Calculated properties

PET-OMAD-S (machine-learned potential) gives HfIn3N4 (Pm-3m) a bulk modulus of 184 GPa. DFT-PBE gives ordered PbHf0.5Zr0.5S3 (Pmm2) (constrained to the Pb2HfTiS6 lattice) a mean distance to the nearest neighbour of 2.505 Å and a mean distance from the Zr site to its 5 nearest neighbours of 2.483 Å. DFT-PBE gives ZrVHg (I4mm) a density of states within about 0.2 eV of the Fermi level of 1.061 states/eV per atom and a mean Fermi velocity of 2.772 10⁵ m/s. Experimentally, Cr3B4 (Immm) has a band gap of 0 eV (metallic, no gap). DFT-PBE predicts that Cr3B4 (Immm) has a calculated band gap of 0.00 eV. LDA (VWN) gives B2NSb (P-3m1) a calculated band gap of 0.00 eV. DFT (LDA) predicts that TiH2Br2 (Cmmm) has a volume of 20.8 Å³ per atom. DFT-PBE gives ordered Na0.5Li0.5H (P4/mmm) (-2% biaxial strain parallel to (001)) a hole mass (harmonic mean over directions) of 0.653 m_e, an energy relative to the unstrained cell of 1.800 meV/atom and a mean in-plane stress, positive in tension of -1.435 GPa. DFT-PBEsol predicts that Li4NbO4 (I4/m) (at 12 GPa) has a density of states within about 0.2 eV of the Fermi level of 0.027 states/eV per atom. DFT-r2SCAN predicts that TaWTe4 (P-6m2) (remark: doubtful: it includes the strain energy of another functional's geometry) has a formation energy of -0.22 eV per atom. revPBE predicts that PdNi3Ag2Sn2 (Pm) ((010) biaxial strain, ε∥ = +1.5%, ε⊥ = 0) has a density of states within about 0.2 eV of the Fermi level of 0.648 states/eV per atom, an energy relative to the unstrained cell of 5.236 meV/atom and a mean in-plane stress, positive in tension of 3.207 GPa. r2SCAN+D3(BJ) predicts that β-bismuth(I) iodide (+2.4% biaxial strain parallel to (100)) has an energy relative to the unstrained cell of 4.499 meV/atom and a mean in-plane stress, positive in tension of 0.715 GPa. PET-MAD-S 1.6 (machine-learned potential) predicts that Al5GaAs6 (P31m) has a shear modulus (Hill average) of 39.69 GPa, a Young's modulus (Hill average) of 99.74 GPa, an elastic constant C11 of 127.4 GPa, an elastic constant C12 of 45.92 GPa, an elastic constant C13 of 30.21 GPa and an elastic constant C33 of 146.8 GPa. DFT (LDA) predicts that ordered Ge0.5Si0.5O2 (P2) (-1.5% strain applied along the [001] axis) has a mean electron effective mass of 0.50 electron masses. DFT (LDA) predicts that Se5Te (C2) (-3% biaxial strain in the (010) plane) has a calculated band gap of 0.00 eV. DFT-PBE gives Ti3AlN (Pm-3m) a formation energy of -0.96 eV per atom. PET-OMat-S (machine-learned potential) gives Mn2PtPd5 (P4/mmm) (+1.6% biaxial strain parallel to (110)) a volume of 15.4 Å³ per atom. SevenNet-l3i5 (machine-learned potential) predicts that ordered PbZr0.5Hf0.5O3 (P4mm) has a volume of 14.9 Å³ per atom. PET-OMat-S (machine-learned potential) predicts that GdInN2 (R-3m) (+3% biaxial strain parallel to (0001)) has a volume of 14.9 Å³ per atom. r2SCAN+D3(BJ) predicts that TaSTe (P-6m2) has a volume of 22.8 Å³ per atom. DFT-PBEsol predicts that Rb2TlSbCl6 (Fm-3m) has a volume of 34.5 Å³ per atom. Experimentally, YTaO4 (M' monoclinic, P2/c) has a formation enthalpy of -2067 kJ/mol, or -3.571 eV/atom (powder, 298 K, oxide melt solution calorimetry with literature oxide enthalpies). DFT-PBE gives yttrium orthotantalate (P-4m2) (remark: doubtful: it includes the strain energy of another functional's geometry) a formation energy of -3.07 eV per atom. PET-OMAD-S (machine-learned potential) gives fluorite-type CoSi2 (Fm-3m) (-2.25% biaxial strain in the (111) plane) an energy relative to the unstrained cell of 13.13 meV/atom and a mean in-plane stress, positive in tension of -6.604 GPa. DFT (LDA) predicts that Sc2Ge2S5 (P-3m1) has a formation energy of -1.30 eV per atom. DFT-PBEsol predicts that GaAl2As3 (I-4m2) (+1% strain applied along the [001] axis) (remark: without LO-TO splitting) has a highest zone-center phonon frequency of 384 cm⁻¹. LDA+U predicts that manganese(II) selenate (Cmcm) (ferromagnetic) has a net magnetic moment of 0.83 μB per atom. SevenNet-0 (machine-learned potential) gives ScInGa2O6 (R3) (-1% uniaxial strain along [1-100]) a volume of 11.2 Å³ per atom. DFT-PBEsol predicts that WMoRuO9 (P4mm) (+2% biaxial strain in the (110) plane) has a volume of 13.7 Å³ per atom. DFT-PBE predicts that LaYTa2O8 (C2) has a mean electron effective mass of 1.39 electron masses. DFT-PBE gives ordered Ga0.75Al0.125In0.125P (Pm) (-1.6% strain applied along the [010] axis) a longest distance from In to its first shell of neighbours of 2.538 Å and a mean transverse strain of 0.361 %. Experimentally, GaSe (P63/mmc) has a smallest direct gap of 1.97 eV (powder, diffuse reflectance). HSE06@PBE predicts that β-GaSe (P63/mmc) has a calculated smallest direct gap of 1.723 eV. r2SCAN+rVV10 predicts that BiSbS3 (R3m) has a calculated band gap of 0.75 eV. DFT-PBEsol predicts that HfMo2N3 (P-6m2) (+2.4% biaxial strain parallel to (0001)) has a volume of 10.7 Å³ per atom.